Band gap, by material and method

LiRh (P-6m2). Calculations give 0.00 eV with PBEsol+SOC, 0.00 eV with PBEsol+DMFT, 0.00 eV with r²SCAN, 0.00 eV with HSE, 0.00 eV with LDA, 0.00 eV with PBE+rVV10L, 0.00 eV with GGA-PBEsol and 0.00 eV with GGA-PBE. In the lab it is 0 eV (a metal, no gap).

C15 NpIr2. Calculations give 0.00 eV with HSE12s, 0.00 eV with LDA, 0.00 eV with r²SCAN, 0.00 eV with GGA-PBEsol, 0.00 eV with HSE and 0.00 eV with PBEsol+SOC. Experiment gives 0 eV (a metal, no gap).

KEuGeS4 (P21). Calculations give 1.74 eV with PBE0, 0.00 eV with GGA-PBEsol, 1.10 eV with PBEsol with Hubbard-I f levels, on the r²SCAN+rVV10 structure, 0.00 eV with r²SCAN, 0.00 eV with HLE17, on the r²SCAN+rVV10 structure, 0.78 eV with HSE, 0.00 eV with LDA and 0.00 eV with GGA-PBE. In the lab it is 1.71 eV (monoclinic).

Li2Pt3B (P4332). Calculations give 0.00 eV with LDA, 0.00 eV with BLYP, 0.00 eV with r²SCAN+rVV10, 0.00 eV with GGA-PBEsol and 0.00 eV with r²SCAN. Measurements give 0 eV (a metal, no gap).

YbAlB4 (Pbam). Calculations give 0.00 eV with GGA-PBEsol and 0.00 eV with r²SCAN. Experiment gives 0 eV (α, a metal, no gap).

cubic Y2O3 (Ia-3). Calculations give 4.19 eV with GGA-PBE, 6.40 eV with PBE0, 5.67 eV with HSE, 6.21 eV with GW (G0W0 from r²SCAN), 4.67 eV with r²SCAN, 4.00 eV with LDA, 5.96 eV with mBJ and 4.11 eV with GGA-PBEsol. Experiment gives 5.7 eV.

Na2Ga2SiS6 (Fdd2). Calculations give 4.02 eV with HSE, 3.86 eV with r²SCAN+rVV10 and 3.40 eV with r²SCAN. In the lab it is 3.93 eV (orthorhombic).

BaZrN2 (P4/nmm). Calculations give 1.08 eV with GGA-PBE, 1.47 eV with r²SCAN, 0.93 eV with GGA-PBEsol, 2.18 eV with RS-DDH, 2.07 eV with HSE, 2.10 eV with r²SCANh, 0.97 eV with LDA and 2.15 eV with G0W0 with spin-orbit coupling. Experiment gives 1.97 eV (polycrystal, optical absorption edge).